First-principles data

- tetragonal Rb2KScF6: r2SCAN meta-GGA volume per atom 18 A^3/atom; vs observed: volume 18.27 Å³/atom (240 K, diffraction)
- RuCu2AlSi (P4/nmm): r2SCAN meta-GGA volume per atom 12 A^3/atom
- Sr3Ge2N2 (P2_1/m): r2SCAN+rVV10 ratio of the largest to the intermediate principal plasma frequency 6.2
- LiAl(CN2)2 (C2/m): r2SCAN+rVV10 minimum optical vibrational frequency 203 cm^-1, highest zone-centre phonon wavenumber with the longitudinal-optical (LO) correction 2314 cm^-1, summed width of the hyperbolic frequency windows 542 cm^-1
- CsTl7(TeO3)4 (P1): r2SCAN meta-GGA r2SCAN electronic dielectric constant 4.70
- CsScSn2O6 (P-31m): r2SCAN+rVV10 density ρ 4.55 g/cm³, signed distance to the hull of all other phases (positive above) 80 meV/atom, cohesive energy (E_coh) 5.25 eV atom⁻¹
- BiNbS2 (P63/mmc): r2SCAN meta-GGA volume per atom 22 A^3/atom
- LuGaF6 (Fm-3m): r2SCAN meta-GGA heat of formation -3.6 eV atom⁻¹